Computed values

InSbSe3 in #36 was studied in HSE06+D3, where its calculated minimum direct energy gap equals 1.487 eV. As measured, InSbSe3 (Pnma) has a band gap of 0.92 eV (optical measurement).
Ca2Cu4Ge3Sc in #115 was studied in MACE-MPA-0 (machine-learned potential), where its E_f equals -0.39 eV/atom.
AsBi3S3Te3 in #6 was studied in rev-vdW-DF2, where its E_f equals -0.26 eV/atom.
C14H14B2N2O12Pt in #2 (at p = 1.5 GPa) was studied in r2SCAN+D3(BJ) (remark: doubtful: two programs disagree under rVV10), where its relative volume change equals -7.049 %.
U2O2Cl5 in Cmmm was studied in PBEsol, where its net magnetic moment μ equals 0.33 μ_B/atom.
Ba4F10Sn in #87 was studied in r2SCAN (remark: doubtful), where its harmonic average of the effective mass of holes over crystal directions equals 5.553 mₑ.
MoTa3W2 in #65 (+0.5% (100) biaxial strain) was studied in r2SCAN, where its cell parameter a equals 4.544 Å, its b equals 13.74 Å, its unit cell dimension c equals 6.477 Å, its calculated density equals 16.54 g/cm³, its average nearest-neighbour interatomic distance equals 2.788 Å and its smallest first-neighbour distance of tungsten equals 2.788 Å.
wurtzite ClLi was studied in LDA, where its lowest zone-centre optic mode frequency (negative when imaginary) equals 70.17 cm⁻¹, its ⟨ε∞⟩ equals 2.632, its mean long-wavelength refractive index equals 1.622 and its Δn (ne − no) equals 0.012. In the lab, ClLi (Fm-3m) shows an electronic permittivity of 2.78 and a refractive index of 1.662 (at 589 nm, 298 K).
NaBrF2 in R-3m (at 5 GPa) was studied in PBEsol+D3, where its conduction-band effective mass equals 0.77 mₑ.
Within rSCAN, PdTe in #186 is found to have a volume of 26.4 Å³ per atom. Experiment gives PdTe (P63/mmc) a volume of 21.17 Å³/atom (diffraction).
Within RPA@r2SCAN, OsTa5 in #65 is found to have an E_f of -0.19 eV/atom.
Pb2CdSnSe4 in P3m1 was studied in PBEsol, where its E_f equals -0.33 eV/atom.
Within PBEsol, CuKTe3U in #63 is found to have a bulk modulus of 23 GPa.
Within r2SCAN, MoAgCl6 in R-3 (-1% uniaxial strain along [1-100]) is found to have a volume of 23.7 Å³ per atom.
Within PET-OMat-S (machine-learned potential), Zn2Ge2PAs3 in Amm2 is found to have an E_f of -0.11 eV/atom.
HfTe5 in #63 (uniaxial [100] strain of -1.5%) was studied in PET-MAD-S 1.6+D3(BJ) (machine-learned potential), where its volume equals 32.8 Å³ per atom. In experiments on unstrained HfTe5 (Cmcm), the volume is 32.95 Å³/atom (diffraction).